DFT results

compound & symmetry & case & method & result & experimental value \\
\hline
C15 ZrCr$_2$ & - & - & PBE+D3 & average volume per atom 14.7 Å³ per atom & volume 15.65 Å³/atom (diffraction) \\
NiTa$_2$O$_6$ & P4$_2$/mnm, #136 & on the r2SCAN+U structure & G₀W₀@HSE06 & calculated E$_g$ (direct) 4.91 eV & - \\
scheelite-type PbWO$_4$ & I4$_1$/a, #88 & - & r2SCANh & ΔE$_f$ -2.05 eV per atom & formation enthalpy -1121 kJ/mol (298 K) \\
empressite (AgTe) & - & - & HSE06, corrected for spin-orbit coupling & ΔE$_f$ -0.12 eV per atom & - \\
rock-salt NaF & Fm$\bar{3}$m, #225 & - & revPBE & incompressibility 38 GPa & bulk modulus 48.5 GPa \\
Eu$_2$ZnGe$_2$OS$_6$ & P$\bar{4}$2$_1$m, #113 & - & vdW-DF2 & average volume per atom 24.4 Å³ per atom & - \\
Fe$_3$P & I$\bar{4}$, #82 & - & RPBE & isotropic shear modulus 63.1 GPa; polycrystalline Young's modulus E 167 GPa; ν$_{iso}$ 0.326; C$_{11}$ 208 GPa; C$_{12}$ 146 GPa; C$_{13}$ 120 GPa & - \\
tetradymite-type Sb$_2$Te$_2$Se & - & - & vdW-DF-cx & longitudinal sound velocity 3.30 km s⁻¹; shear sound velocity 1.93 km s⁻¹; Debye temperature T$_D$ 198 K & - \\
half-Heusler ZrNiSn & - & - & r2SCANh & lattice parameter a 6.098 Å & a = 6.109 Å (neutron powder diffraction) \\
KSbSe$_2$ & P$\bar{1}$, #2 & on the r2SCAN+rVV10 structure & mBJ & calculated E$_g$ (direct) 1.93 eV & - \\
rock-salt SnTe & Fm-3m & on the r2SCAN structure & G₀W₀@HSE06 & calculated electronic band gap 0.33 eV & band gap 0.2 eV \\
layered LiCoO₂ & - & - & r2SCAN+U & calculated E$_g$ (direct) 2.95 eV & - \\